Simulation summary

Ca1 Te1 in Fm-3m, no. 225 (on the lattice of PbTe) was studied in HSE06, where its computed direct band gap equals 3.394 eV. B2 MgAu in Pm-3m, no. 221 was studied in r2SCAN, where its atomic volume equals 17.4 Å³/atom. When MgAu (Pm-3m) is measured, the volume is 17.31 Å³/atom (diffraction). Within PBE, B8 Cr1 Mn1 in C2/m, no. 12 (+2.4% uniaxial strain along [100]) is found to have a net magnetization of 0.06 Bohr magnetons per atom. Ag1 Cr2 K3 O8 in P-3m1, no. 164 was studied in MACE-MPA-0 (machine-learned potential) (remark: without LO-TO splitting), where its highest-frequency Γ mode without LO–TO splitting equals 944 cm-1. Within PBEsol, Ag1 Sn2 in P6/mmm, no. 191 is found to have a ΔE_f of 0.15 eV atom⁻¹. Within PBE, 2H-CuGaO2 (+3% biaxial strain in the (0001) plane, other dimensions held) (remark: doubtful) is found to have a reciprocal of the direction-averaged inverse hole effective mass of 3.422 mₑ. Within LAK, WC-type NbN in P-6m2 (-1.5% biaxial strain in the (0001) plane) is found to have a N(E) within ~0.2 eV of E_F of 0.055 states/eV per atom, a strain energy of 11.46 meV/atom and an avg. in-plane stress (+ = tension) of -11.78 GPa. Within PBE, wurtzite Si0.5Ge0.5 (remark: doubtful: it includes the strain energy of another functional's geometry) is found to have a total-energy difference E − E_Cc of 31.22 meV/atom.